Calculated properties

Li2AlInTe4 [I-4] by DFT-r2SCAN => volume 31.7 Å³ per atom
ZnPbSn2O6 [Cm] by PET-OMat-S (machine-learned potential) => volume 17.0 Å³ per atom
SiGe [Cm], (010)-plane biaxial strain: -1.6% by DFT-PBE (remark: without LO-TO splitting) => top optical phonon 481 cm⁻¹ [measured: Si0.5Ge0.5 (diamond-type random alloy, Fd-3m): highest zone-centre phonon 490 cm⁻¹ (film, 300 K, Raman scattering)]
ReW2O9 [P-3m1], uniaxial strain ε = -2% along [11-20] by PET-OMat-S (machine-learned potential) => energy relative to the unstrained cell 4.145 meV/atom, uniaxial stress, positive in tension -4.423 GPa